Be8GeSi2As2Se7 (P-4m2), pH: 7 by a Pourbaix diagram (r²SCAN, with tabulated energies of ions and oxides) => aqueous decomposition free energy ΔG_pbx at 1.23 V and pH 7 4.53 eV per atom, fraction of non-O, non-H atoms dissolved or released as gas at pH 7 and 1.23 V 40 %, volume of O-bearing solid corrosion products normalized to the volume of material consumed (pH 7, 1.23 V) 1.5
C15 Cu₂Mg, pH: 7 by a Pourbaix diagram (r²SCAN, with tabulated energies of ions and oxides) => aqueous decomposition free energy ΔG_pbx at 1.23 V and pH 7 3.00 eV per atom, fraction of non-O, non-H atoms dissolved or released as gas at pH 7 and 1.23 V 33 %, volume of O-bearing solid corrosion products normalized to the volume of material consumed (pH 7, 1.23 V) 1.0
LiMg4Cu4Ge4 (P-43m), pH: 7 by a Pourbaix diagram (r²SCAN+rVV10, with tabulated energies of ions and oxides) => aqueous decomposition free energy ΔG_pbx at 1.23 V and pH 7 4.29 eV per atom, fraction of non-O, non-H atoms dissolved or released as gas at pH 7 and 1.23 V 69 %, volume of O-bearing solid corrosion products normalized to the volume of material consumed (pH 7, 1.23 V) 0.4